Simulation summary

We ran HSE06@PBE on a nanosheet of TlGaS₂ (+2% biaxial strain in its plane) and found that its calculated direct band gap is 1.973 eV.

We ran GGA-PBEsol on rhombohedral La₂ScAlO₆ (R3̄, No. 148) (+2% biaxial strain in the (0001) plane, other dimensions held) and found that its calculated direct band gap is 4.233 eV.

Measurements on unstrained BeSe (zincblende, F-43m) find a smallest direct gap of 5.5 eV (direct gap at zone centre). We ran HSE06@PBE on wurtzite BeSe (+3% biaxial strain in the (0001) plane) and found that its calculated direct band gap is 4.491 eV.

We ran GGA-PBE on orthorhombic Ga₂AlNP₂ (Imm2, No. 44) (at 10 GPa) and found that its calculated direct band gap is 0.523 eV.

When monoclinic Ga₃AlP₂As₂ (Cm, No. 8) (-0.75% uniaxial strain along [001]) is calculated with HSEsol, the calculated direct band gap is 1.885 eV.

We ran HSE06 on trigonal SnZnSeTe (P3m1, No. 156) and found that its calculated direct band gap is 1.742 eV.

As measured, GaAlO3 (alloy, R-3c) has a band gap of 6.45 eV (film, XPS energy-loss onset). We ran HSE06@PBE on rhombohedral GaAlO₃ (R3̄, No. 148) (-0.8% biaxial strain in the (0001) plane) and found that its calculated direct band gap is 5.784 eV.

When rhombohedral YSc₃AlN₅ (R3m, No. 160) is calculated with GGA-PBE (remark: doubtful: the gap is so narrow that the bands may be crossed or inverted), the calculated direct band gap is 1.123 eV.